| compound | symmetry | case | functional | remark | result | observed |
|---|---|---|---|---|---|---|
| cubic thallium manganese trichloride | - | - | r2SCAN+D3 | D3 may have made this false | formation energy from the elements -1.5 eV atom⁻¹ | - |
| chalcopyrite AIS | #122 | - | SCAN | - | atomic volume 24 A^3/atom | volume = 24.16 Å³/atom (diffraction) |
| Cs2CdSn3Se8 | P212121 | - | GGA-PBEsol | - | atomic volume 33 A^3/atom | volume = 33.44 Å³/atom (293 K, diffraction) |
| colquiriite lithium calcium hexafluoroaluminate | - | - | HSE | - | incompressibility 70 GPa | - |
| rock-salt NbC | Fm-3m | - | revTPSS | the same as its TO mode, since it is a metal in this method | LO phonon frequency at Γ 547 cm⁻¹ | - |
| A15 Nb₃Au | - | - | PBE0 | - | net magnetic moment μ 0.2 Bohr magnetons per atom | - |
| defect chalcopyrite mercury indium selenide | - | structure relaxed with r2SCAN+rVV10 | G₀W₀@r2SCAN | - | computed smallest direct gap 1.64 eV | band gap = 1.58 eV (experimental column of Table 2) |
| C14 ScOs₂ | - | - | r2SCAN+D4 | - | formation energy from the elements -0.4 eV atom⁻¹ | - |
| La₅Ge₃ | #193 | - | r²SCAN | - | La spin magnetic moment ms 0.14 μ_B | - |
| yttrium gallium garnet (YGG) | - | - | r2SCAN0 | - | computed bandgap energy 6.7 eV | optical gap = 5.5 eV (295 K, absorption onset) |
| NaBO2 | R-3c | - | r²SCAN | - | atomic volume 11 A^3/atom | volume = 11.08 Å³/atom (diffraction) |
| LiInS2 | Pna21 | - | optB86b-vdW | - | atomic volume 23 A^3/atom | volume = 22.43 Å³/atom (diffraction) |